HSE03+SOC run on ZnPtAs (F-43m, No. 216) finished: mean atomic volume = 18 Å³ per atom
PBEsol run on Ir2Si (P-62m, No. 189), lattice fixed to that of Pt2Si (remark: without LO-TO splitting) finished: highest optical phonon frequency at Γ = 373 cm^-1
PBEsol run on TiPdPtAu (I-4m2) finished: direction-averaged ρλ = 15.29 10⁻¹⁶ Ω m², ρ0λ within the basal plane = 18.75 10⁻¹⁶ Ω m², ρ0 × λ (∥ c) = 11.16 10⁻¹⁶ Ω m², ν_VRH = 0.322, longitudinal sound speed in the polycrystalline material = 4.740 km s⁻¹, vt (polycrystal) = 2.429 km s⁻¹
HSE06 run on GaVO4 (Cmcm, No. 63) finished: mean atomic volume = 12 Å³ per atom
PBEsol run on Na2ZrF6 (P-62m, No. 189) (remark: doubtful) finished: hole eff. mass (directional harmonic avg.) = 5.302 m0
DSH run on KBiSSe (R3m, No. 160) finished: computed energy gap = 2.2 eV
r2SCAN run on AlBr2I (P63/mmc, No. 194) finished: E_form = -0.5 eV/atom
r2SCAN run on Be4S3O (P-43m, No. 215) finished: a-axis length = 4.609 Å, D_calc = 2.513 g/cm³, mean nearest-neighbor separation = 1.883 Å
Tersoff (force field) run on ZnO, +2% strain along the [11-20] axis, no transverse cell relaxation finished: energy relative to the unstrained structure = 2.693 meV/atom, applied uniaxial stress (σ > 0 for tension) = 3.487 GPa
PET-OMat-S (machine-learned potential) run on PtSn3S7Se (R3m) finished: bulk modulus = 40 GPa
HSE06 run on KLaHgBr6 (P312, No. 149), at a pressure of 1 GPa finished: computed direct band gap = 3.414 eV
HSE06 run on AlTaO4 (Cmmm) finished: mean atomic volume = 10 Å³ per atom; vs experiment: AlTaO4 (C2/m): volume = 11.73 Å³/atom (diffraction)